Experimentally, CuInS1.5Se0.5 (alloy, I-42d) has a band gap of 1.3 eV (film, spray pyrolysis). Cu2In2S3Se (C2) (-0.5% uniaxial strain along [010]) was studied in r2SCANh+D4, where its calculated VBM–CBM gap equals 0.95 eV. LuY (R-3m) was studied in GGA-PBE, where its mean density of states in a window of roughly ±0.2 eV centred on EF equals 1.584 states/eV per atom, its average Fermi velocity equals 3.046 10⁵ m/s and its energy per atom referenced to the P-6m2 structure equals 33.95 meV atom⁻¹. Within r2SCAN meta-GGA, Hf3SnO8 (Amm2) is found to have a conduction-band effective mass of 0.55 m_e. Within PET-OMat-S (machine-learned potential), MoPt (P-6m2) (remark: without LO-TO splitting) is found to have a highest phonon wavenumber at q = 0 (without LO–TO splitting) of 211 cm⁻¹. Na2PbO2 (C2/c) was studied in revPBE, where its E_f equals -1.14 eV atom⁻¹. KAlTe2 (I4/mcm) (+2% biaxial strain in the (001) plane, other dimensions held) was studied in GLLB-SC, where its calculated VBM–CBM gap equals 3.26 eV. When MgTi2O4 (spinel, Fd-3m) at ambient pressure is measured, a = 8.474 Å (powder) and the density is 4.05 g/cm³ (pycnometry). MgTi2O4 (Fd-3m) (at 5 GPa) was studied in r2SCAN meta-GGA, where its unit-cell parameter a equals 8.391 Å, its ρ_calc equals 4.138 g cm⁻³, its mean nearest-neighbour distance equals 1.958 Å, its minimum distance from Ti to its nearest neighbors equals 2.036 Å, its maximum first-shell bond length around titanium equals 2.036 Å and its relative volume change equals -2.490 %. AuSe2NbO7 (Cmcm) was studied in DFT-LDA, where its hole effective mass (harmonic mean over directions) equals 2.296 m_e. Cr2NbMoN4 (P3m1) (+1.5% biaxial strain in the (0001) plane) was studied in DFT-LDA, where its mean density of states in a window of roughly ±0.2 eV centred on EF equals 0.515 states/eV per atom. Within GGA-PBE, InGa3O6 (R3) is found to have a unit-cell parameter a of 5.189 Å, a cell parameter along the c axis of 13.88 Å, a ρ_calc of 6.462 g cm⁻³, a mean nearest-neighbour distance of 1.975 Å, a minimum distance from In to its nearest neighbors of 2.112 Å and a maximum first-shell bond length around indium of 2.286 Å. Measurements on NaAlSiO4 (P32) find a volume of 13.44 Å³/atom (300 K, diffraction). Within SevenNet-l3i5 (machine-learned potential), NaAlSiO4 (P63) is found to have an atomic volume of 14.4 Å³/atom. BiSb3Se6 (R3m) (+0.75% shear strain between [1-100] and [0001]) was studied in PBE+D3, where its strain energy Es equals 0.101 meV atom⁻¹ and its shearing stress (τ) equals 0.158 GPa. Au2CuSn3 (P63/mmc) (-0.75% biaxial strain in the (0001) plane) was studied in PET-MAD-S 1.6 (machine-learned potential), where its atomic volume equals 21.3 Å³/atom. Ga2AlP3 (P3m1) (+1.2% uniaxial strain along [1-100]) was studied in GGA-PBEsol, where its atomic volume equals 20.4 Å³/atom. LiSbS3 (R3c) was studied in GGA-PBE, where its atomic volume equals 20.7 Å³/atom. When Ca3NP (Pm-3m) is measured, the volume is 21.16 Å³/atom (diffraction). Within PBE+D3, Ca3NP (Pm-3m) is found to have an atomic volume of 20.5 Å³/atom.